Computed values

Task: estimate the sX-LDA result for ordered Hf0.5Ti0.5F3 (space group Fm-3m, cubic).
Answer: maximum local spin moment 1.702 μB

Task: estimate the HSE06 result for Na2FeRuO6 (space group R-3, rhombohedral) (remark: doubtful).
Answer: maximum local spin moment 3.519 μB

Q: What does PBEsol give for RbKNaCuF6 (space group F-43m, cubic)?
A: The maximum local spin moment is 1.094 μB.

Q: What does HSE06 give for V3SnO8 (space group P2)?
A: The maximum local spin moment is 1.051 μB.

Q: What does HSE06 give for CsSmO2 (space group R-3m)?
A: The maximum local spin moment is 5.004 μB.

Q: What does N12 give for MgV2O4 (space group I41/amd, tetragonal) (under 5 GPa pressure)?
A: The maximum local spin moment is 1.505 μB.
In experiments on MgV2O4 (I41/amd) at ambient pressure, the ordered moment is 0.7 μB (for V, neutron diffraction).

Task: estimate the LAK result for PbCoF4 (space group C2/m, monoclinic).
Answer: maximum local spin moment 2.772 μB

Q: What does HSE06 give for WTi2Se6 (space group P-31m, trigonal)?
A: The maximum local spin moment is 1.486 μB.

Q: What does HSE06 give for RhAgP2O8 (space group C2/m) (+3% biaxial strain in the (001) plane, other dimensions held)?
A: The maximum local spin moment is 0.637 μB.

Task: estimate the PBEsol+SOC result for InMnVF6 (space group P312, trigonal).
Answer: maximum local spin moment 4.527 μB and maximum on-site orbital magnetic moment (absolute value) 0.114 μB

Task: estimate the PBEsol result for Rb2CaMn2Te4 (space group C2/m, monoclinic) (in the Cs2CaMn2Te4 lattice).
Answer: maximum local spin moment 3.962 μB

Q: What does LDA give for AgCrP2S6 (space group P2/c, monoclinic) (remark: not the ground state)?
A: The maximum local spin moment is 2.804 μB.